DFT results

[DFT-r2SCAN] Zn2Ga3AlO8 (space group R-3m): lattice constant a = 5.874 Å, lattice constant c = 14.27 Å, density = 5.785 g/cm³, mean distance to the nearest neighbour = 1.948 Å
[r2SCAN+rVV10] As2 Ge2 Te5 (space group P-3m1), uniaxial strain ε = +1% along [0001]: lattice constant a = 4.108 Å, lattice constant c = 17.05 Å, density = 6.220 g/cm³, mean distance to the nearest neighbour = 2.888 Å, shortest distance from As to its first shell of neighbours = 2.829 Å, longest distance from As to its first shell of neighbours = 3.019 Å; vs experiment: unstrained As2 Ge2 Te5 (trigonal, P-3m1): a = 4.084, c = 17.01 Å, density 6.3 g/cm³ (X-ray density)
[DFT-r2SCAN] Ge1 O6 V2 (space group C2/m), non-spin-polarized: lattice constant a = 13.85 Å, lattice constant b = 2.831 Å, lattice constant c = 4.598 Å, density = 4.984 g/cm³, mean distance to the nearest neighbour = 1.851 Å
[r2SCAN+D3(BJ)] C2 N2 S1 (space group Pbca), +3% (100) biaxial strain: lattice constant a = 6.439 Å, lattice constant b = 12.62 Å, lattice constant c = 8.682 Å, density = 1.584 g/cm³, mean distance to the nearest neighbour = 1.264 Å, shortest distance from N to its first shell of neighbours = 1.157 Å; vs experiment: C2 N2 S1 (Pbca): a = 6.87, b = 12.84, c = 8.56 Å (diffraction, on the paper's own axes)
[DFT-PBEsol] Co4 Eu1 P3 (space group P4/mmm): lattice constant a = 3.643 Å, lattice constant c = 7.962 Å, density = 7.553 g/cm³, mean distance to the nearest neighbour = 2.277 Å
[DFT-r2SCAN] WP (space group I41md): lattice constant a = 3.220 Å, lattice constant c = 11.17 Å, density = 12.32 g/cm³, mean distance to the nearest neighbour = 2.456 Å; vs experiment: WP (Pnma): density 12.4 g/cm³
[r2SCAN+D3(BJ)] C4 N5 S3 (space group P-1), uniaxial strain ε = +2% along [010]: lattice constant a = 4.139 Å, lattice constant b = 8.577 Å, lattice constant c = 9.919 Å, density = 2.167 g/cm³, mean distance to the nearest neighbour = 1.428 Å, shortest distance from S to its first shell of neighbours = 1.619 Å; vs experiment: C4 N5 S3 (P-1): a = 4.446, b = 8.407, c = 9.671 Å (single crystal, 293 K, single-crystal X-ray diffraction, on the paper's own axes)
[DFT-HSE06] ordered Cd0.4Zn0.6Se (space group I-4m2), +1.2% (001) biaxial strain: lattice constant a = 4.188 Å, lattice constant c = 29.19 Å, density = 5.292 g/cm³, mean distance to the nearest neighbour = 2.539 Å, shortest distance from Zn to its first shell of neighbours = 2.493 Å, longest distance from Zn to its first shell of neighbours = 2.497 Å
[DFT-r2SCAN] As1 Bi2 In6 Ti15 (space group Fmmm): lattice constant a = 5.902 Å, lattice constant b = 16.81 Å, lattice constant c = 17.69 Å, density = 7.187 g/cm³, mean distance to the nearest neighbour = 2.875 Å
[DFT-PBEsol] MnAl (space group Pm-3m), spins parallel: lattice constant a = 2.914 Å, density = 5.495 g/cm³, mean distance to the nearest neighbour = 2.524 Å; vs experiment: MnAl (CsCl type, Pm-3m): a = 2.98 Å; MnAl (τ (L1_0), P4/mmm): density 5.2 g/cm³
[DFT-r2SCAN] C2 Hf4 In1 Sb1 (space group P-6m2): lattice constant a = 3.354 Å, lattice constant c = 14.29 Å, density = 11.63 g/cm³, mean distance to the nearest neighbour = 2.474 Å, shortest distance from Sb to its first shell of neighbours = 2.986 Å, longest distance from Sb to its first shell of neighbours = 3.354 Å
[DFT-r2SCAN] Mg2Cd3ZnS6 (space group P2/m): lattice constant a = 6.575 Å, lattice constant b = 3.779 Å, lattice constant c = 9.305 Å, density = 4.622 g/cm³, mean distance to the nearest neighbour = 2.543 Å, β of the conventional cell = 90.48 °
[DFT-PBEsol] Ga1 In8 Si1 (space group P1): lattice constant a = 5.777 Å, lattice constant b = 5.902 Å, lattice constant c = 7.833 Å, density = 7.029 g/cm³, mean distance to the nearest neighbour = 2.888 Å
[DFT-r2SCAN] Bi1 La2 Te2 Y1 (space group Imm2), uniaxial strain ε = -2.4% along [001]: lattice constant a = 4.615 Å, lattice constant b = 6.473 Å, lattice constant c = 13.34 Å, density = 6.923 g/cm³, mean distance to the nearest neighbour = 3.179 Å, shortest distance from Te to its first shell of neighbours = 3.129 Å
[DFT-r2SCAN] Ag1 Au1 F6 (space group R-3): lattice constant a = 5.458 Å, lattice constant c = 14.84 Å, density = 5.450 g/cm³, mean distance to the nearest neighbour = 1.998 Å; vs experiment: a = 5.284, c = 15.045 Å (299 K, synchrotron powder XRD)
[DFT-r2SCAN] Rh3Pt4 (space group Immm), -2.4% uniaxial strain along [001]: lattice constant a = 2.761 Å, lattice constant b = 3.919 Å, lattice constant c = 18.80 Å, density = 17.78 g/cm³, mean distance to the nearest neighbour = 2.670 Å, shortest distance from Rh to its first shell of neighbours = 2.664 Å
[DFT-HSE06] Al2SiSe (space group I-42d), at 4 GPa: lattice constant a = 5.593 Å, lattice constant c = 11.32 Å, density = 3.022 g/cm³, mean distance to the nearest neighbour = 2.403 Å, mean distance from the Si site to its 4 nearest neighbours = 2.374 Å
[DFT-HSE06] Cd1 Mg1 Pb2 Se6 Sn2 (space group C2), -0.5% (010) biaxial strain: lattice constant a = 7.279 Å, lattice constant b = 12.66 Å, lattice constant c = 7.281 Å, density = 6.683 g/cm³, mean distance to the nearest neighbour = 2.844 Å, shortest distance from Se to its first shell of neighbours = 2.751 Å
[DFT-r2SCAN] Ca1 La1 Ni8 Sr2 (space group R3m), at a pressure of 12 GPa: lattice constant a = 4.975 Å, lattice constant c = 24.41 Å, density = 7.843 g/cm³, mean distance to the nearest neighbour = 2.613 Å, shortest distance from Ca to its first shell of neighbours = 2.892 Å, longest distance from Ca to its first shell of neighbours = 3.023 Å
[DFT-r2SCAN] C3 Ge3 Pb1 Ta5 (space group P3m1): lattice constant a = 3.256 Å, lattice constant c = 23.85 Å, density = 10.36 g/cm³, mean distance to the nearest neighbour = 2.282 Å
[DFT-r2SCAN] Mg2 Mo1 O5 (space group Cmcm), at a pressure of 10 GPa: lattice constant a = 3.796 Å, lattice constant b = 9.613 Å, lattice constant c = 9.679 Å, density = 4.223 g/cm³, mean distance to the nearest neighbour = 1.899 Å, shortest distance from Mg to its first shell of neighbours = 1.947 Å
[DFT-PBEsol] Co5 Pd4 (space group I4/mmm), ferromagnetic: lattice constant a = 7.759 Å, lattice constant c = 3.734 Å, density = 10.64 g/cm³, mean distance to the nearest neighbour = 2.466 Å
[DFT-r2SCAN] indium sesquioxide (space group C2/m), at a pressure of 15 GPa: lattice constant a = 13.29 Å, lattice constant b = 3.237 Å, lattice constant c = 8.138 Å, density = 8.045 g/cm³, mean distance to the nearest neighbour = 2.098 Å, shortest distance from O to its first shell of neighbours = 2.031 Å; vs experiment: In2O3 (cubic, Ia-3) at ambient pressure: density 7.18 g/cm³ (298 K)
[DFT-r2SCAN] BiTe (space group Fm-3m): lattice constant a = 6.469 Å, density = 8.259 g/cm³, mean distance to the nearest neighbour = 3.234 Å, shortest distance from Te to its first shell of neighbours = 3.234 Å, longest distance from Te to its first shell of neighbours = 3.234 Å; vs experiment: a = 6.47 Å (halite, 298 K); BiTe (tsumoite, P-3m1): density 8.16 g/cm³ (natural mineral, directly measured)
[DFT-PBEsol] Cr2 N4 Ta1 W1 (space group P3m1): lattice constant a = 3.125 Å, lattice constant c = 10.38 Å, density = 9.928 g/cm³, mean distance to the nearest neighbour = 1.907 Å
[DFT-r2SCAN] Al6 B1 P6 Sb1 (space group R3m): lattice constant a = 3.848 Å, lattice constant c = 66.80 Å, density = 2.793 g/cm³, mean distance to the nearest neighbour = 2.312 Å
[DFT-PBEsol] ordered Si1.5Ge0.5C (space group Cm), -0.75% (001) biaxial strain: lattice constant a = 17.25 Å, lattice constant b = 3.209 Å, lattice constant c = 5.933 Å, density = 3.844 g/cm³, mean distance to the nearest neighbour = 1.964 Å, shortest distance from C to its first shell of neighbours = 1.871 Å
[DFT-HSE06] Cl3 Cu1 Na2 (space group I4/mmm): lattice constant a = 3.928 Å, lattice constant c = 16.00 Å, density = 2.903 g/cm³, mean distance to the nearest neighbour = 2.575 Å
[DFT-HSE06] scheelite-type yttrium orthovanadate (space group I4_1/a), uniaxial strain ε = -4.5% along [001]: lattice constant a = 5.084 Å, lattice constant c = 10.70 Å, density = 4.896 g/cm³, mean distance to the nearest neighbour = 1.812 Å, shortest distance from Y to its first shell of neighbours = 2.315 Å, longest distance from Y to its first shell of neighbours = 2.381 Å; vs experiment: unstrained YVO4 (I41/a): a = 5.04, c = 11.24 Å (powder, X-ray diffraction); unstrained YVO4 (I41/amd): density 4.22 g/cm³ (298 K)
[DFT-r2SCAN] AgCu2S2O10 (space group C2/m), -2% uniaxial strain along [010]: lattice constant a = 7.465 Å, lattice constant b = 6.410 Å, lattice constant c = 8.118 Å, density = 4.284 g/cm³, mean distance to the nearest neighbour = 1.567 Å, shortest distance from S to its first shell of neighbours = 1.455 Å
[DFT-r2SCAN] Hf1 In1 Pd2 (space group P4/mmm), +0.8% (001) biaxial strain: lattice constant a = 3.393 Å, lattice constant c = 6.331 Å, density = 11.53 g/cm³, mean distance to the nearest neighbour = 2.840 Å, shortest distance from Pd to its first shell of neighbours = 2.803 Å, longest distance from Pd to its first shell of neighbours = 2.950 Å
[DFT-r2SCAN] As1 C2 In1 Ta4 (space group P-6m2): lattice constant a = 3.250 Å, lattice constant c = 13.04 Å, density = 13.05 g/cm³, mean distance to the nearest neighbour = 2.354 Å